DFT results

Formula  Space group  Method  Result  measured
La2Ni5Cu5  Pmmm  DFT-r2SCAN  mean Bader effective charge QB of La 1.48 e; mean Bader effective charge QB of Ni -0.34 e; mean Bader effective charge QB of Cu -0.25 e  -
Ir3Al4  R-3m  DFT-r2SCAN  formation energy per atom -0.92 eV/atom  -
HfNb₅Ta₄  P4/mmm  DFT-r2SCAN  NN Ta–Nb separation 2.83 Å; NN Hf–Nb separation 2.99 Å  -
HfZrRh4Zn2  P4/mmm  DFT-r2SCAN  mean Bader effective charge QB of Hf 1.74 e; mean Bader effective charge QB of Zr 1.71 e; mean Bader effective charge QB of Rh -0.98 e; mean Bader effective charge QB of Zn 0.24 e  -
Pd₄TiZn₃  I4/mmm  DFT-r2SCAN  B0 164 GPa  -
Ca₄O₉Ta₂  P6₃/m  DFT-r2SCAN  me* (∥ ab) 1.6 m0; me* along c 9.7 m0  -
Na2NbI6  R-3  r2SCAN+rVV10  formation energy per atom -0.94 eV/atom  -
Ca₂Li₃Se₆Ta  C2/m  DFT-HSE06  calculated energy band gap 1.60 eV  -
EuN₃O₉  P2₁/c  r2SCAN+rVV10  europium 5d occupation number per atom 1.1; centroid of the occupied Eu 5d PDOS (E_VBM = 0) -4.90 eV; europium 4f occupation number per atom 6.2; centroid of the occupied Eu 4f PDOS (E_VBM = 0) -0.99 eV; nitrogen 2p occupation number per atom 1.8; centroid of the occupied N 2p PDOS (E_VBM = 0) -7.90 eV  -
Ag₃CsTb₂Te₅  Cmcm  r2SCAN+rVV10  volume per atom 30.9 Å3/atom  volume 31.14 Å³/atom (293 K, diffraction)
B₄MgNb  P6/mmm  DFT-r2SCAN  worst-axis resistivity scaling figure of merit ρ0 × λ 14.1 ×10⁻¹⁶ Ω m²  -
Ag₂OsSc₈  C2/m  DFT-r2SCAN  worst-axis resistivity scaling figure of merit ρ0 × λ 160 ×10⁻¹⁶ Ω m²  -
SbF5  C2/c  r2SCAN+rVV10  electron effective mass for density of states calculations 0.83 m0; effective density of states at the conduction band edge at room temperature 1.9e+19 cm⁻³; CB1–CB2 separation 1.86 eV; mh* 17 m0; density-of-states mass md* for holes 20 m0; effective density of states in the valence band at room temperature 2.2e+21 cm⁻³  -
Mg₃Rh₃Zr  Cmmm  DFT-r2SCAN  width of the photon-energy range with hyperbolic dispersion 0.00 eV; average interband contribution to Im(ε) in the 800–2500 nm range 30  -
AgIn₂MnTe₄  Fmm2  r2SCAN+rVV10  formation energy per atom -0.32 eV/atom  -
AgMg₂Pd₅  Pbam  DFT-r2SCAN  NN Mg–Pd separation 2.75 Å; NN Pd–Ag separation 2.77 Å  -
NiTiZn₂  I4/mmm  DFT-r2SCAN  principal component of the electric field gradient at the titanium site -2.23 ×10²¹ V/m²; electric field gradient asymmetry η at the titanium nucleus 0.00; magnitude of the Ti quadrupole coupling constant 13.3 MHz; max. NQR freq. (Ti) 2.86 MHz; principal component of the electric field gradient at the nickel site 1.88 ×10²¹ V/m²; electric field gradient asymmetry η at the nickel nucleus 0.00  -
MgInGaSe4  I-4  r2SCAN+rVV10  B0 37 GPa  -
NiIrSn4  P4/mmm  DFT-r2SCAN  average interband contribution to Im(ε) in the 800–2500 nm range 28  -
CaGa₄Rh  Pmma  DFT-r2SCAN  L* value 82; a* (CIELAB colour) -1; b* coordinate in CIELAB colour space -1; CIE 1976 a,b chroma 2  -
Au₂GePd₈  C2/m  DFT-r2SCAN  unscreened plasma frequency 3.26 eV; vF,rms 3.16 ×10⁵ m/s; bulk resistivity × electron mean free path 18.4 ×10⁻¹⁶ Ω m²; minimum plasma energy ħω_p 2.51 eV; plasma frequency along the direction where it is highest 3.99 eV; resistivity × MFP along the best axis 14.3 ×10⁻¹⁶ Ω m²  -
HfO₅Y₂  C2/c  r2SCAN shifted to the HSE06 gap  photon energy hν at the 1 per micron onset of direct absorption 6.40 eV; calculated absorption threshold measured from the band-gap energy 0.16 eV; photon energy hν at the 10 per micron onset of direct absorption 6.71 eV; linear absorption coefficient (direct transitions, 589 nm) 0.00 per μm; ideal PCE at 0.5 μm absorber thickness (direct transitions only) 0.0 %  -
AlCu₂InS₄  I4̄  DFT-r2SCAN  stiffness matrix element C11 105 GPa; stiffness matrix element C12 65.5 GPa; stiffness matrix element C13 68.2 GPa; stiffness matrix element C33 107 GPa; stiffness matrix element C44 44.3 GPa; stiffness matrix element C66 43.1 GPa  -
Au₂ScZn₂Zr  P3̄m1  DFT-r2SCAN  B0 113 GPa  -
Ba₂In₃Sr₂  R3̄m  DFT-r2SCAN  stiffness matrix element C11 40.3 GPa; stiffness matrix element C12 14.8 GPa; stiffness matrix element C13 8.6 GPa; stiffness matrix element C33 36.2 GPa; stiffness matrix element C44 11.1 GPa; stiffness matrix element C14 -0.7 GPa  -
C₂₈H₄₀B₂N₈Ni  P1̄  r2SCAN+rVV10  magnitude of the B quadrupole coupling constant 1.96 MHz; max. NQR freq. (B) 1.09 MHz  -
BaSF  C2/m  DFT-r2SCAN  effective mass of electrons 2.20 m0  -
pyrochlore Ir₂Lu₂O₇  -  DFT-r2SCAN  local magnetic moment on Ir 0.50 μB  ordered moment 0.45 μB (pyrochlore, for Ir, neutron powder diffraction)
BaCaPt2  P-6m2  DFT-r2SCAN  modulus of elasticity in shear 21.7 GPa; elastic modulus (E) 58.0 GPa; Poisson's ratio ν 0.34; crystallographic density Dx 8.60 g/cm3; bulk modulus 58.3 GPa; universal elastic anisotropy (AU) 0.25  -
Sr₃Zn₄  Immm  DFT-r2SCAN  R(450 nm) 63 %; R(550 nm) 66 %; R(633 nm) 71 %; R(650 nm) 71 %  -
MnO₄S  Pmn2₁  r2SCAN+U  electron effective mass for density of states calculations 0.54 m0; effective density of states at the conduction band edge at room temperature 1e+19 cm⁻³; energy separation to the next conduction band of the same spin 0.34 eV; mh* 6.7 m0; density-of-states mass md* for holes 12 m0; effective density of states in the valence band at room temperature 1e+21 cm⁻³  -
CSbTi₂  R3̄m  DFT-r2SCAN  g(EF) 0.76 per eV per atom  -